DFT results

PET-OMATPES (a learned potential that was trained on r2SCAN), at its own relaxed structure and not DFT's predicts that Ni2ZrAl (Fm-3m, no. 225) has an atomic volume of 14.1 Å3/atom.

PET-OMATPES (a learned potential that was trained on r2SCAN), at its own relaxed structure and not DFT's predicts that anglesite (lead sulfate) has an atomic volume of 13.2 Å3/atom.

r2SCAN-L predicts that skutterudite cobalt triarsenide (Im-3, no. 204) (remark: without LO-TO splitting) has a highest-frequency Γ mode without LO–TO splitting of 308 cm-1.

r2SCAN with its own U and V gives alpha-iron tetraphosphide (r2SCAN-optimized structure) a calculated electronic band gap of 1.39 eV. In the lab, FeP4 (P21/c) shows a band gap of 0.32 eV (monoclinic, 300 K, thermal gap, twice the resistivity activation energy, resistivity vs temperature).

HSE predicts that zinc-blende mercury selenide has a Γ-point TO mode frequency of 119 cm-1. Measurements on it find a zone-centre TO phonon of 130 cm⁻¹ (zinc blende, 298 K, resonance Raman scattering).

rev-vdW-DF2 predicts that Nb3Ir (Pm-3n) has a longitudinal elastic wave velocity of 5.66 km/s, a shear sound velocity of 3.00 km/s and a Debye temp. of 384 K. Experimentally, it has a Debye temperature of 377 K (calorimetric, specific heat).

optB86b-vdW gives Ba2HgS5 (Pnma, no. 62) a calculated electronic band gap of 1.60 eV.

HSEsol gives GdIn3 (Pm-3m) an a-axis lattice constant of 4.588 Å. When it is measured, a = 4.61 Å (AuCu3 type, X-ray diffraction).

SCAN predicts that Th3P4-type La3Se4 has a longitudinal elastic wave velocity of 3.90 km/s, a shear sound velocity of 1.85 km/s and a Debye temp. of 207 K. When La3Se4 (I-43d) is measured, the Debye temperature is 201 K (calorimetric, low-temperature heat capacity).

GGA-PBEsol gives chalcopyrite cadmium germanium phosphide an a-axis lattice constant of 5.713 Å and a unit cell dimension c of 10.839 Å. In the lab, it shows a = 5.741, c = 10.775 Å (chalcopyrite, 298 K).

G0W0 from r2SCAN predicts that magnesium silicide (Mg2Si) (Fm-3m, no. 225) (r2SCAN-optimized structure) has a calculated lowest direct bandgap of 2.67 eV. When it is measured, the smallest direct gap is 2.27 eV (antifluorite, E0 transition at k = 0, tentative assignment, electroreflectance).

revPBE+D3 gives iron orthosilicate olivine (remark: D3 may have made this false) a μ_spin(Fe) of 3.37 μ_B. Measurements on Fe2SiO4 (Pnma) find an ordered moment of 4 μB (for Fe, 4.2 K, Fe I site).

rev-vdW-DF2 predicts that Pt2B (P63/mmc) has a formation energy per atom of -0.17 eV/atom.

MS2 predicts that defect chalcopyrite mercury indium selenide has an a-axis lattice constant of 5.913 Å and a unit cell dimension c of 11.645 Å. Experiment gives HgIn2Se4 (I-4) a = 5.764, c = 11.8 Å.

HSEsol predicts that YAG (YAG) (Ia-3d, no. 230) has a calculated electronic band gap of 6.20 eV. Measurements on it find a band gap of 6.6 eV (garnet).

r2SCAN+rVV10 predicts that LaVI5O16 (P21/c) has a binding energy per atom relative to free atoms of 3.79 eV/atom.

B3LYP gives silver iodate (AgIO3) (Pca2_1, no. 29) a calculated electronic band gap of 4.38 eV. When AgIO3 (Pca21) is measured, the band gap is 3.4 eV (approximate value).

DFT-LDA predicts that PbBi2S4 (Pnma) has a shear modulus (isotropic average) of 29.6 GPa, a Young's modulus of a randomly oriented polycrystal of 76.4 GPa, an isotropic Poisson's ratio of 0.290, a C11 of 92.5 GPa, a C12 of 41.0 GPa and a C13 of 36.8 GPa.

GGA-PBE gives V5Ge3 (I4/mcm, no. 140) an atomic volume of 13.9 Å3/atom. When V5Ge3 (P63/mcm) is measured, the volume is 14.23 Å³/atom (diffraction).

r²SCAN gives potassium dimolybdate (K2Mo2O7) (P-1, no. 2) an ε(0) of 10.4. Experimentally, K2Mo2O7 (P-1) has a static permittivity of 7.5 (triclinic, ceramic, at microwave frequency).

AM05 predicts that β-silver molybdate has an a-axis lattice constant of 9.267 Å. In experiments on it, a = 9.28 Å (H1_1 (spinel type), diffraction).

r2SCAN+D3 predicts that GdCOB (Ca4GdO(BO3)3) (Cm, no. 8) has a C33 of 170 GPa, a C44 of 27.4 GPa and a C66 of 53.1 GPa.

r²SCAN gives wurtzite copper hydride a bulk modulus K of 119 GPa. In the lab, it shows a bulk modulus of 72.5 GPa (298 K, DAC XRD compression).

AM05 gives EuIr2Si2 (I4/mmm, no. 139) an a-axis lattice constant of 4.060 Å and a unit cell dimension c of 10.065 Å. When it is measured, a = 4.074, c = 10.108 Å (diffraction).

optB88-vdW predicts that brownmillerite-type Sr2Co2O5 (Ima2, no. 46) has a formation energy per atom of -2.08 eV/atom.

vdW-DF-cx predicts that zircon-type bismuth vanadate has an atomic volume of 14.3 Å3/atom. Experiment gives it a volume of 14.63 Å³/atom (diffraction).

GGA-PBE predicts that beta-germanium disulfide (P2_1/c, no. 14) (remark: it relaxed far from the starting structure) has a calculated lowest direct bandgap of 2.23 eV.

r2SCAN+rVV10, corrected for spin-orbit coupling predicts that skutterudite rhodium triantimonide has a formation energy per atom of -0.43 eV/atom. Measurements on it find a formation enthalpy of -140 kJ/mol, or -0.35 eV per atom (give or take 0.022, by direct synthesis calorimetry).

GGA-PBEsol gives mixed-valence perovskite CsAuCl3 a formation energy per atom of -1.11 eV/atom.

PBE+D3 gives Sc5Sn3 (P6_3/mcm, no. 193) a formation energy per atom of -0.74 eV/atom.

r²SCAN gives Ca2InNbO6 (P21/c) (on the r2SCAN+rVV10 structure) an ε_inf of 4.38.

revPBE+D3 gives Cs2CuCl4 (Pnma) (remark: in its own antiferromagnetic order) a net magnetic moment μ of 0.00 Bohr magnetons per atom. As measured, Cs2CuCl4 (I4/mmm) has a saturation moment per atom of 0.1457 μB (along c, 2 K, magnetometry).